At the HSE06+BSE level, cubic Xe (Fm-3m) (at 4 gigapascals) shows an E_b^exc of the direct-exciton ground state of 0.578 eV, an optical gap (lowest bright exciton) of 6.976 eV and an index of refraction at 589 nm (excitons included) of 1.897. In experiments on Xe (solid, Fm-3m) at ambient pressure, the exciton binding energy is 1 eV (Frenkel exciton, gap minus lowest exciton energy) and the refractive index is 1.485 (at 589 nm, 80 K).

At the rev-vdW-DF2 level, orthorhombic Te (Pnnm) shows a cell volume per atom of 37.5 Å^3/atom. In experiments on Te (P3221), the volume is 33.77 Å³/atom (diffraction).

At the DFT-r2SCAN level, A15 Nb3Si (Pm-3n) (-1.2% biaxial strain in the (111) plane) shows a cell volume per atom of 16.3 Å^3/atom. In experiments on unstrained Nb3Si (Pm-3m), the volume is 18.79 Å³/atom (diffraction).

According to DFT (LDA), trigonal ZrMoS2Te2 (P3m1) has a calculated bandgap of 0.00 eV.

According to PET-OMat-S (machine-learned potential), cubic Ta12SnRh3 (Fm-3) has a heat of formation of -0.26 eV atom⁻¹.

At the PET-OMat-S (machine-learned potential) level, trigonal TiCo2PdSi5 (P3m1) shows a cell volume per atom of 14.3 Å^3/atom.

According to PET-OMAD-S (machine-learned potential), La4Ni3O8 (I4/mmm) (at 8 GPa) has a cell volume per atom of 12.6 Å^3/atom. In experiments on La4Ni3O8 (I4/mmm) at ambient pressure, the volume is 13.72 Å³/atom (diffraction).

At the MACE-MPA-0 (machine-learned potential) level, tetragonal HfCrPd6 (P4/mmm) (remark: without LO-TO splitting) shows a highest phonon wavenumber at q = 0 (without LO–TO splitting) of 199 1/cm.

At the DFT-HSE06 level, triclinic Cs2Ag2ZrSe4 (P1) shows a heat of formation of -1.04 eV atom⁻¹.

According to DFT-PBEsol, rhombohedral Rb2Sn2O3 (R-3m) has a lowest ω_opt(Γ) (< 0 if imaginary) of 44.17 1/cm.

At the DFT (LDA) level, zircon (ZrSiO4) shows a calculated direct gap E_g,dir of 5.058 eV.

At the DFT-r2SCAN level, hexagonal Y3Sc3RhPbSi (P-6) (-3.6% biaxial strain parallel to (0001)) shows a strain energy per atom of 20.73 meV/atom and a mean in-plane stress σ_∥ (positive = tensile) of -3.706 GPa.

According to MACE-MPA-0+D3(BJ) (machine-learned potential), triclinic C10H8N2S (P-1) (at 3 gigapascals) (remark: doubtful: it relaxed to a cell whose proportions differ from the given one's by over 8%; without LO-TO splitting) has a highest phonon wavenumber at q = 0 (without LO–TO splitting) of 3235 1/cm.

According to DFT-HSE06, trigonal Ba2PbTe3 (P-3m1) (-2% biaxial strain parallel to (0001)) has a calculated bandgap of 2.45 eV.

At the PET-OMAD-S (machine-learned potential) level, monoclinic HfSn2ZrS8 (C2/m) shows a cell volume per atom of 22.8 Å^3/atom.

According to optB88-vdW, monoclinic Fe5CoNi (Cm) (-3% biaxial strain parallel to (100)) has a magnetic moment per atom of 2.19 μB/atom.

According to PET-MAD-S 1.6 (machine-learned potential), trigonal LaAgSeSO8 (P3m1) (-1.2% biaxial strain parallel to (0001)) has a cell volume per atom of 15.6 Å^3/atom.

According to MEAM (force field), cubic Pt3Al (Pm-3m) (+0.8% biaxial strain parallel to (110)) has a strain energy per atom of 2.032 meV/atom and a mean in-plane stress σ_∥ (positive = tensile) of 2.799 GPa.

According to r2SCAN+D3(BJ), monoclinic Pd2SnS6 (C2/m) has a calculated density of 4.862 g/cm^3, an average nearest-neighbour interatomic distance of 2.403 Å, a lattice parameter a of 12.64 Å, a lattice constant b of 3.582 Å, a unit-cell parameter c of 8.068 Å and a lattice angle β of the conventional cell of 101.5 deg.

According to DFT-PBEsol, monoclinic Hf6CN5 (C2/m) (-2.4% strain along [010], no Poisson relaxation) has a DOS within ~0.4 eV of E_F of 0.255 states/eV per atom and an applied uniaxial stress (σ > 0 for tension) of -13.43 GPa.

At the DFT-r2SCAN level, monoclinic Al3BNAs3 (Cm) (same cell size and shape as Ga3BNAs3) shows a calculated bandgap of 0.00 eV.

At the DFT-PBEsol level, orthorhombic Lu2Cu2SrPbS6 (Amm2) (uniaxial strain ε = -0.75% along [100]) shows an average electron effective mass of 0.63 m₀.

At the EAM (force field) level, Ta2WMo6 (C2/m) (+2% uniaxial strain along [001], other dimensions held) shows a strain energy per atom of 7.889 meV/atom and an applied uniaxial stress (σ > 0 for tension) of 7.679 GPa.

According to DFT-r2SCAN, orthorhombic CdSnAs2 (Ama2) (+0.75% biaxial strain parallel to (001)) has a maximum first-shell Sn–neighbour separation r_max of 2.731 Å and a relative change in the (001) interplanar spacing of -0.904 %.